Simulation summary

Formula & Space group & Case & Functional & Calculated band gap [eV] & observed \\
\hline
ScAl3O6 & Cm & +2.4% biaxial strain in the (100) plane & WC & 4.01 & - \\
calcite-type scandium borate & - & - & optB88-vdW & 4.22 & - \\
L12 Ni3Fe & Pm-3m & -1.2% biaxial strain in the (001) plane & AM05 & 0.00 & - \\
Mg3HgSTe3 & Pmm2, No. 25 & uniaxial strain ε = -1% along [100] & vdW-DF2 & 1.27 & - \\
Ag3Cu3Al2 & R-3m, No. 166 & - & DFT-r2SCAN & 0.00 & - \\
W3MoS7Se & P3m1, No. 156 & - & HSE06@PBE & 1.15 & - \\
Ge7Sn & P3m1, No. 156 & - & r2SCAN+rVV10 & 0.00 & Ge7Sn (alloy, Fd-3m): band gap 0.44 eV (film, 295 K, micro-photoluminescence peak of the direct band-edge emission) \\
In2GaAlS6 & P-6m2, No. 187 & at 3 gigapascals & HSE06@PBE & 1.49 & - \\
ScVSi2 & Pmc2_1, No. 26 & uniaxial [001] strain of +4.5%, laterally clamped & WC & 0.00 & - \\
W4Se7Te & P3m1, No. 156 & - & PBE0@PBE & 1.74 & - \\
hexagonal lanthana & - & - & DFT-HSE06 & 5.38 & band gap 6.0 eV (approximate) \\
Na3LiS4 & P-3m1, No. 164 & - & DFT-PBE & 1.32 & - \\
wurtzite aluminum antimonide & - & - & HSE06@PBE & 1.58 & AlSb (zincblende, F-43m): band gap 1.6 eV (0 K) \\
Pb2ZrTiO6 (PZT 50/50) & P4mm, No. 99 & ε_biax = -1.2% in the (110) plane & DFT-PBEsol & 2.35 & - \\
anatase TiO2 & I41/amd & - & GW (G0W0@PBE) & 3.52 & band gap 3.15 eV (anatase) \\
10H-ZnS & P63mc & +4.5% uniaxial strain along [0001] & HSE06@PBE & 2.88 & unstrained ZnS (phase not stated): band gap 3.7 eV (bulk) \\